Within r2SCAN+rVV10, a neutral missing Bi atom in BiPb₂Sr [No. 63] is found to have a change of the net moment by a vacancy of 0.00 μB.
Mo₂N₃(010) [No. 63] was studied in PBEsol, where its work function equals 5.88 eV.
K2Zn7Sn2As8 [P42/nmc] was studied in r2SCAN+rVV10, where its volume equals 23.1 Å³ per atom.
Within r2SCAN+rVV10, L10 PdZn [P4/mmm] is found to have a volume of 13.7 Å³ per atom. Experimentally, it has a volume of 14.06 Å³/atom (diffraction).
Within HSE06, as a correction to r2SCAN+rVV10, InAgF₆(0001) [No. 148] (remark: about 1.8 eV more on a face of like energy) is found to have an ionisation energy by HSE06 of 9.26 eV and an electron affinity by HSE06 at the most stable face of 6.36 eV.
Within r2SCAN, Zr₅Ge₄ [No. 14] is found to have an energy of formation of -0.92 eV per atom.
Within r2SCAN+rVV10, Be₂SiC₂ [No. 137] is found to have a shear modulus of 206 GPa and a Young's modulus of 461 GPa.
Within r2SCAN, Nb₆AsSeS₆ [No. 6] is found to have a density of 5.87 g/cm³, an energy above competing phases of 68 meV/atom, a cohesive energy of 5.55 eV/atom and a states at Fermi level of 0.28 per eV per atom.
Within r2SCAN+rVV10, hexagonal La₂O₂S is found to have a density of 5.77 g/cm³, an energy above competing phases of -117 meV/atom and a cohesive energy of 6.95 eV/atom. Experimentally, it has a density of 5.77 g/cm³.
Within r2SCAN+U ΔSCF, scaled to measurement, BaLuGaO2S2 [Pnma] is found to have an estimated energy of Ce³⁺'s lowest 4f-5d absorption of 2.16 eV.
Zr2TiSi4SbSe [Amm2] was studied in r2SCAN, where its shear modulus equals 87 GPa and its Young's modulus equals 208 GPa.
Within r2SCAN+U, a neutral missing Sn atom in Sn₁₁Ni₁₀K₁₈O₄₀ [No. 1] (Sn-rich regime) is found to have a defect formation energy of 1.35 eV.
Ba2PdS2F2 [Cmcm] was studied in r2SCAN+rVV10, where its computed least direct gap equals 0.99 eV.
Within PBEsol, LuFe2SiC [Cmcm] (compare: elements) is found to have a volume in PBEsol of 12.29 Å³ per atom, a formation energy in PBEsol of -0.607 eV per atom and a largest moment on an atom in PBEsol of 0.00 μB.
Within r2SCAN, the (331) surface of Mg27TeSe26 [F-43m] (remark: may be polar) is found to have a surface energy of 0.70 J/m².
ZnBeSi₂As₄ [No. 112] was studied in r2SCAN, where its energy of formation equals -0.27 eV per atom.
SnAu₂BaSe₄ [No. 20] was studied in r2SCAN, where its volume equals 29.2 Å³ per atom.
Within r2SCAN, BiSeCl [No. 62] is found to have a shear modulus of 8 GPa and a Young's modulus of 20 GPa.
Zr₆CsC₄Sb₃ [No. 166] was studied in r2SCAN, where its energy of formation equals -0.90 eV per atom.
Within r2SCAN, InHf₂B₂ [No. 187] is found to have a shear modulus of 118 GPa and a Young's modulus of 283 GPa.
The (001) surface of Na3SbO [C2/m] was studied in r2SCAN+rVV10, where its ionization potential equals 3.06 eV.
W₂Ga₂Cu₃O₁₂ [No. 201] was studied in r2SCAN+U, where its energy of formation equals -1.73 eV per atom.
Within r2SCAN, Hf₂Sc₄C₅ [No. 10] (remark: the magnetic order is undecided) is found to have a largest atomic moment of 0.06 μB, a magnetisation of 0.07 T and a size of the spin polarisation at Fermi level of 32 %.
TlTcFe₂ [No. 139] was studied in r2SCAN, where its volume equals 15.6 Å³ per atom.
Within r2SCAN+U, ZnAlCrO4 [Imma] is found to have a largest atomic moment of 2.43 μB, a magnetisation of 0.00 T and a lead of parallel spins over the best other order of -14.5 meV per magnetic atom.
ScNdSrGeO₆(112) [No. 7] was studied in r2SCAN, where its surface energy equals 1.30 J/m².
Within r2SCAN+rVV10, Cu3Be3AlSiTe8 [P-4] is found to have an energy of formation of -0.30 eV per atom.
VNb₃Ta₂Cu₇O₁₈ [No. 12] was studied in r2SCAN (remark: the magnetic order is undecided), where its net moment equals 0.03 μB per atom.
AsTe₂ [No. 5] was studied in r2SCAN+D4, where its volume equals 32.7 Å³ per atom.
Within r2SCAN, a neutral Ba vacancy in BaIrGe3 [Cmcm] is found to have a change of the net moment by a vacancy of 0.00 μB.
Within r2SCAN+rVV10, Hg₁₀GdLiSe₄S₈(111̄) [No. 7] (remark: perhaps lowered by a distortion) is found to have a surface energy of 0.42 J/m².
Within r2SCAN, Ga₁₀Pt₂Ni₃ [No. 139] is found to have a net moment of 0.00 μB per atom.